DFT results

Formula, Symmetry, System, Method, Remark, Calculated band gap [eV], experiment
GaBNAs, P3m1, at 0.5 GPa, LDA, -, 0.0, -
SnSiO4, F-43m, constrained to the GeSiO4 lattice, mBJ, -, 7.7, -
CdZn2Sc2O6, R3m, -, HSE06, -, 2.7, -
BeZn3Hg3S7, R3m, -, LDA, -, 0.3, -
HfCo6Si2Ge4, P-6m2, -, r²SCAN, -, 0.0, -
MgInB2C2, Pmm2, -, PBE, -, 0.0, -
Zr3NbMo2N6, Cm, -, r²SCAN, -, 0.0, -
Co2Ni2SiGe, Pm, [001] axis strained uniaxially by +1.5%, PBEsol, -, 0.0, -
LiScBr4, Cmmm, -, PBE+D3(BJ), -, 2.1, -
BN, Fmm2, "under uniaxial strain of -3% in the [010] direction, other dimensions fixed", PBE0, -, 5.3, "unstrained BN (hexagonal, P63/mmc): band gap = 6.5 eV (approximate value)"
HfSnO4, P-4m2, -, HSE06, -, 3.3, -
alpha-GaPO4, -, (0001)-plane biaxial strain: +1.5%, HSE06@PBE, -, 6.2, unstrained GaPO4 (P3121): band gap = 7.1 eV
BiSbSeTe2, R3m, (0001)-plane biaxial strain: +3.6%, PBE0@PBE, "doubtful: the step to a band edge, which was taken from another method's bands, may not hold here", 0.3, -
Hf3TaS6Se2, -, "nanosheet, biaxial in-plane strain ε = +6%", PBE+rVV10L, -, 0.0, -
CdSnO2, P4mm, -, HSE06@PBE, -, 1.0, -
orthorhombic WP2, -, -, optB86b-vdW, -, 0.0, "band gap = 0 eV (a metal, no gap)"